First-principles data

When Ag$_{2}$PbS$_{2}$Te (Imm2) is calculated with PBEsol, the cell volume per atom is 27.1 Å^3/atom.
When BeBi$_{4}$CdSi$_{2}$ (I$\bar{4}$) is calculated with r²SCAN, the cell volume per atom is 30.4 Å^3/atom.
We ran r²SCAN on Hf$_{2}$NbS$_{12}$V$_{5}$ (P1) ((001) plane strained biaxially by +3.6%) and found that its cell volume per atom is 21.0 Å^3/atom.
When AgBa$_{2}$LiP$_{2}$ (C2/m) is calculated with HSE06, the cell volume per atom is 25.8 Å^3/atom.
When Bi$_{2}$La$_{2}$PSbY$_{2}$ (P2/m) is calculated with PBEsol, the cell volume per atom is 30.1 Å^3/atom.
When HgMg$_{3}$NiRh (C2) is calculated with PBEsol, the cell volume per atom is 17.6 Å^3/atom.
We ran MEAM (force field) on C$_{3}$Si$_{2}$ (I$\bar{4}$m2) (at 2.5 GPa) and found that its cell volume per atom is 9.0 Å^3/atom.
When BaMgZnAl (F-43m) (at 1.5 GPa) is calculated with MS-B86bl, the cell volume per atom is 25.1 Å^3/atom.
When Ba4Se3Te (I4/mmm) (+1% uniaxial strain along [110]) is calculated with PBEsol, the cell volume per atom is 37.0 Å^3/atom.
When Co$_{2}$Mg$_{2}$Y (I4/mmm) is calculated with optB88-vdW, the cell volume per atom is 17.8 Å^3/atom.
When AgMgSn$_{2}$Sr (I$\bar{4}$m2) (uniaxial [001] strain of -1.5%) is calculated with HSE06, the cell volume per atom is 26.5 Å^3/atom.
When GaInS$_{4}$Zn (I$\bar{4}$) is calculated with BEEF-vdW, the cell volume per atom is 23.4 Å^3/atom.
When AlInSi$_{2}$Sr$_{2}$Zn$_{4}$ (C2) is calculated with PET-MAD-S 1.6 (machine-learned potential), the cell volume per atom is 20.3 Å^3/atom.
We ran PBEsol+D3 on BiIn$_{4}$P$_{3}$ (P$\bar{4}$3m) and found that its cell volume per atom is 28.0 Å^3/atom.
We ran HSE06 on CrMo$_{8}$W (P$\bar{1}$) and found that its cell volume per atom is 15.1 Å^3/atom.
When Ag$_{2}$GeHgTe$_{4}$ (I$\bar{4}$2m) ((100) plane strained biaxially by +1%) is calculated with PBEsol, the cell volume per atom is 31.4 Å^3/atom.
We ran MACE-MPA-0 (machine-learned potential) on CdFe$_{2}$PSi (I4mm) and found that its cell volume per atom is 14.0 Å^3/atom.
We ran SG4 on Nb$_{2}$O$_{9}$Pb$_{3}$Sr (P$\bar{3}$m1) and found that its cell volume per atom is 15.6 Å^3/atom.
We ran r²SCAN on Mg2AuCu3 (R-3m) and found that its cell volume per atom is 15.2 Å^3/atom.
We ran LDA on NbO2 (R3m) and found that its cell volume per atom is 11.8 Å^3/atom. In the lab, NbO2 (I41/a) shows a volume of 11.71 Å³/atom (diffraction).
We ran HSE06 on Al$_{5}$Co (Pmmm) and found that its cell volume per atom is 14.4 Å^3/atom.
When ordered InAs$_{0.2}$Sb$_{0.8}$ (R3m) is calculated with r²SCAN, the cell volume per atom is 33.9 Å^3/atom.
When Ba$_{2}$CaMg (Imm2) is calculated with HSE06, the cell volume per atom is 44.5 Å^3/atom.
We ran AM05 on Na$_{2}$SSe$_{3}$SnZr (Pm) and found that its cell volume per atom is 23.9 Å^3/atom.
When O$_{8}$Sb$_{2}$Sr$_{3}$ (R$\bar{3}$m) is calculated with PBEsol, the cell volume per atom is 15.6 Å^3/atom.
We ran HSE06 on ScAgCuIn (F-43m) (+2% biaxial strain in the (001) plane) and found that its cell volume per atom is 18.2 Å^3/atom.
When IrSi$_{2}$Ti (Pmc2$_{1}$) is calculated with r²SCAN, the cell volume per atom is 14.1 Å^3/atom.
We ran HSE06 on Rh2SbAsSe2 (P21) and found that its cell volume per atom is 18.6 Å^3/atom.
We ran EAM (force field) on MoTa$_{2}$W$_{2}$ (I4mm) (uniaxial [100] strain of +1%) and found that its cell volume per atom is 16.6 Å^3/atom.
When CsInSe (C2/m) is calculated with PET-OMat-S (machine-learned potential) (remark: doubtful: it relaxed to a cell whose proportions differ from the given one's by over 8%), the cell volume per atom is 43.1 Å^3/atom.
We ran PBEsol on GaIn$_{2}$P$_{3}$ (I$\bar{4}$m2) and found that its cell volume per atom is 23.5 Å^3/atom.
When Cd5S3Te2 (I-4m2) is calculated with rVV10, the cell volume per atom is 30.0 Å^3/atom.